Simulation summary

formula; symmetry; system; functional; remark; result; experiment
orthorhombic TaWMo; Fmm2, No. 42; -; DFT-PBEsol; -; formation energy per atom -0.08 eV atom⁻¹; -
orthorhombic MgZn2O3(010) surface; Imm2, No. 44; 19.6 Å film; SevenNet-l3i5+D3(BJ) (machine-learned potential); -; surface energy γ 1.21 J/m^2; -
tetragonal LaHg; P4/mmm, No. 123; Ga incorporated on the Hg sublattice, under +3% of biaxial strain in the (001) plane, 1 in 16; DFT-PBEsol; -; substitutional energy 0.02 eV; -
Li2TaNbS6; R3; -; MACE-MPA-0 (machine-learned potential); -; cell volume per atom 19.6 Å³/atom; -
rhombohedral LiScTe2(11-20) surface; R3m, No. 160; 4.6 Å film; DFT-HSE06; -; calculated minimum direct band gap 2.626 eV; -
alpha-PbF2; Pnma; (010) surface, 7.7 Å film; MACE-MPA-0 (machine-learned potential); -; surface energy γ 0.23 J/m^2; -
tetragonal CuAuSn(001) surface; I4/mmm, No. 139; 19.2 Å film; DFT-PBEsol; -; calculated bandgap 0.00 eV; -
monoclinic zirconia (ZrO2); C2/m, No. 12; -; DFT-PBEsol; -; "calculated maximum gap around the Fermi energy 4.288 eV; calculated ε(lowest unoccupied) − ε(highest occupied) 4.288 eV"; ZrO2 (phase not stated): band gap = 5.8 eV (indirect)
hexagonal Ge3Si; P-6m2, No. 187; neutral vacancy on the Si sublattice, 32-atom cell; DFT-r2SCAN; -; "mean radial displacement of the defect's first coordination shell (positive outward) -0.049 Å; largest host-atom relaxation distance 0.421 Å"; -
MoSeTe; P-3m1; sheet, 2 layers; r2SCAN+D3(BJ); -; CBM effective mass 0.61 mₑ; -
tetragonal Fe2PCl; P4mm, No. 99; freestanding sheet, 1 layer; rev-vdW-DF2; doubtful; vacuum work function 3.78 eV; -
In2ICl; -; freestanding sheet; DFT-HSE06; -; ionisation energy 5.19 eV; -
In2S3; R-3c; (0001) surface, 11.7 Å film; DFT-PBEsol; -; surface energy γ 0.20 J/m^2; -
monoclinic Ti3MoSi2C6; C2, No. 5; -; DFT-r2SCAN; -; cell volume per atom 12.1 Å³/atom; -
trigonal Zn2SeTe(11-20) surface; P3m1, No. 156; 4.1 Å film; HSE06@PBE; -; E_vac − E_CBM 2.76 eV; -
trigonal InBP2(11-20) surface; P3m1, No. 156; 3.7 Å film; DFT-PBEsol; -; E_vac − E_CBM 4.56 eV; -
orthorhombic bismuth selenide (Bi2Se3); Pnma, No. 62; Cr incorporated on the Bi sublattice (site 1 of 2), 12.5% Cr; DFT (LDA); -; "net spin magnetization integrated over the cell 3 μB; maximum local spin moment 3.106 μB"; -
Sn2GeS2Se4; -; neutral Sn-on-Se antisite defect (site 3 of 4) in a sheet, 27-atom cell, from the pure elements; DFT-r2SCAN; doubtful: it includes the strain energy of another functional's geometry; E_form 0.73 eV; -
tetragonal TaGa2Al(100) surface; I-4m2, No. 119; 5.7 Å film; DFT-PBE; -; vacuum work function 4.26 eV; -
triclinic arsenic trisulfide (As2S3); P-1, No. 2; freestanding sheet, 1 layer; r2SCAN+D3(BJ); -; ionisation energy 5.87 eV; -
monoclinic cesium hydrogen sulfate (CsHSO4); P2_1/c, No. 14; -; DFT-PBEsol; -; cell volume per atom 16.2 Å³/atom; volume = 16.34 Å³/atom (diffraction)
tetragonal Sc2Ni2Sn(100) surface; P4/mbm, No. 127; 10.5 Å film; DFT-PBEsol; -; D(E) averaged from about 0.2 eV below to about 0.2 eV above EF 0.564 states/eV per atom; -
tetragonal HfTi2N3; I4/mmm, No. 139; neutral vacancy on the N sublattice (next to 1 Hf and 5 Ti), 30-atom cell, from the pure elements; DFT-PBEsol; -; E_form 3.23 eV; -
trigonal WSSe; P-3m1, No. 164; -; PBE+D3(BJ); -; cell volume per atom 18.6 Å³/atom; -